Calculated properties

pyrite FeS$_{2}$; PET-OMat-S (machine-learned potential); volume 13.0 Å^3/atom [experiment: volume 13.25 Å³/atom (295 K, diffraction)]
cubic PbCsBr$_{3}$ in Pm$\bar{3}$m, no. 221; PBE; volume 43.4 Å^3/atom [experiment: volume 40.45 Å³/atom (diffraction)]
ZrCe$_{3}$O$_{8}$ in Pm$\bar{3}$m, no. 221; PBEsol; volume 12.5 Å^3/atom
AlYLa$_{2}$O$_{6}$ in P2$_{1}$, no. 4; SevenNet-0 (machine-learned potential); volume 15.2 Å^3/atom
zinc-blende CdTe in F-43m; LDA; volume 33.1 Å^3/atom [experiment: volume 34.01 Å³/atom (diffraction)]
GaMn$_{3}$N in Pm$\bar{3}$m, no. 221; LDA; volume 10.0 Å^3/atom
HfTiO4 in C2/m; MACE-MPA-0+D3(BJ) (machine-learned potential); volume 12.9 Å^3/atom
AgIr in P$\bar{6}$m2, no. 187; PET-OMat-S (machine-learned potential); volume 15.9 Å^3/atom
Ti$_{2}$Ni$_{2}$GePt in Pmn2$_{1}$, no. 31; PBE; volume 14.6 Å^3/atom
SiGe3 in P-4m2; PET-OMat-S (machine-learned potential); volume 22.9 Å^3/atom
Ta$_{2}$WNb$_{2}$ in Fmm2, no. 42; r2SCAN; volume 17.5 Å^3/atom
InV$_{2}$B$_{2}$ in Cmmm, no. 65; PBEsol; volume 11.3 Å^3/atom
ScAlTaVO8 in I-4; LDA+U; volume 9.6 Å^3/atom
Cr$_{2}$Ag$_{6}$O$_{8}$BrCl in P4mm, no. 99; LDA; volume 14.8 Å^3/atom
1T-TiTe$_{2}$; PBE+D3(BJ); volume 25.0 Å^3/atom [experiment: volume 26.76 Å³/atom (diffraction)]
Sn$_{4}$Cu in Ccce, no. 68; PBE; volume 24.7 Å^3/atom
GaIn$_{4}$P$_{3}$As$_{2}$ in R3m, no. 160; PBEsol; volume 25.4 Å^3/atom
MgZnO2 in C2/m; rigid-ion Morse (force field); volume 9.3 Å^3/atom
Zr$_{2}$CsAs$_{2}$ in I4/mmm, no. 139; PBEsol; volume 31.1 Å^3/atom
Cu3Zn in P-6m2; LDA; volume 11.3 Å^3/atom
HfSrO$_{3}$ in Pnma, no. 62; r2SCAN; volume 13.7 Å^3/atom
CuNiFe in P3m1, no. 156; PBEsol; volume 10.9 Å^3/atom
Ge$_{3}$CSi$_{12}$ in I$\bar{4}$m2, no. 119; PET-MAD-S 1.6 (machine-learned potential); volume 19.1 Å^3/atom
zinc-blende MgSe in F-43m; r2SCAN; volume 26.2 Å^3/atom